When Pb6CdSnTe8 (space group P2/m, No. 10) is calculated with r2SCAN, the mean electron effective mass is 0.16 electron masses.

When TaNbPdSe6 (space group Cm, No. 8) (on the lattice of TaNbPdS6) is calculated with HSEsol, the density of states within about 0.2 eV of the Fermi level is 0.126 states/eV per atom.

We ran r2SCAN on Cs2RbLaF6 (space group Fm-3m, No. 225) and found that its mean electron effective mass is 0.50 electron masses.

When GeSbSe (space group C2/m) is calculated with PET-MAD-S 1.6+D3(BJ) (machine-learned potential), the bulk modulus is 23 GPa.

We ran HSE06 on SiO2 (space group P6322) and found that its calculated band gap is 7.32 eV. In experiments on SiO2 (quartz, P3121), the band gap is 9.0 eV (approximate).

When C6N6O3 (space group P21/c, No. 14) is calculated with r2SCAN+D3(BJ), the lattice constant a is 13.50 Å, the lattice constant b is 8.744 Å, the density is 1.743 g/cm³, the mean distance to the nearest neighbour is 1.273 Å, the β of the conventional cell is 96.21 ° and the shortest distance from N to its first shell of neighbours is 1.153 Å. Measurements on C6N6O3 (P21/c) find a = 13.639, b = 8.899, c = 6.925 Å (single crystal, 293 K, single-crystal diffraction, on the paper's own axes).

We ran HSE06 on ordered Ba1.5Sr0.5ZnO3 (space group C2, No. 5) and found that its calculated band gap is 2.26 eV.

When ScNb3C2P2 (space group P3m1, No. 156) is calculated with PBEsol, the formation energy is -0.96 eV per atom.

When Ni4Au2CuAgPb8 (space group C2/m, No. 12) (at 1 GPa) is calculated with r2SCAN, the volume is 21.0 Å³ per atom.

We ran DD-RSH-CAM on Ca3Ga3Si2SbO14 (space group P321, No. 150) (-1.5% biaxial strain in the (0001) plane) and found that its calculated smallest direct gap is 7.621 eV.

We ran vdW-DF2 on chalcopyrite ZnGeP2 (space group I-42d) (-0.5% biaxial strain in the (110) plane) and found that its hole mass (harmonic mean over directions) is 0.105 m_e, its energy relative to the unstrained cell is 0.777 meV/atom and its mean in-plane stress, positive in tension is -0.694 GPa. Measurements on unstrained ZnGeP2 (I-42d) find a hole mass of 0.5 m_e (260 to 430 K, transport).

We ran r2SCAN+D3(BJ) on AlSe (space group P63mc, No. 186) (on the lattice of GaSe) and found that its bulk modulus is 36 GPa.

When MnF2 (space group P4/nbm, No. 125) is calculated with optB88-vdW, the largest spin moment on one atom is 4.583 μB. In the lab, MnF2 (rutile, P42/mnm) shows an ordered moment of 5 μB (for Mn).

When ordered Ga0.25In0.75P0.75As0.25 (space group Pm, No. 6) is calculated with r2SCAN, the volume is 25.0 Å³ per atom.

We ran r2SCAN-L on LuB12 (space group Fm-3m, No. 225) and found that its volume is 7.9 Å³ per atom.

When Hg2Ge2SeS (space group P21/m) is calculated with LDA (remark: doubtful: it includes the strain energy of another functional's geometry), the formation energy is -0.13 eV per atom.

When CrGa (space group Pm-3m) (+1.6% uniaxial strain along [111], other dimensions held) is calculated with r2SCAN, the net magnetic moment is 0.00 μB per atom.

We ran PBEsol on LaRuVSi2 (space group I-4m2, No. 119) and found that its bulk modulus is 132 GPa.

When Nb4CoPtAl6 (space group P-3m1, No. 164) is calculated with MACE-MPA-0 (machine-learned potential), the volume is 15.5 Å³ per atom.

We ran optB88-vdW on Rb2LiCdF6 (space group Fm-3m, No. 225) and found that its volume is 15.2 Å³ per atom.

When MgBeGe2P4 (space group I-4, No. 82) is calculated with MS0, the calculated smallest direct gap is 1.877 eV.

When ZrSnS2Se2 (space group P3m1) (+2.4% biaxial strain in the (0001) plane) is calculated with r2SCAN+D3(BJ), the mean electron effective mass is 0.48 electron masses.

We ran PET-OMAD-S (machine-learned potential) on YZr2N3 (space group I4/mmm) and found that its formation energy is -1.93 eV per atom.

When CO2-III (space group Cmce) is calculated with r2SCAN+D3(BJ)-ATM, the energy relative to the P42/mnm structure is -0.47 meV/atom.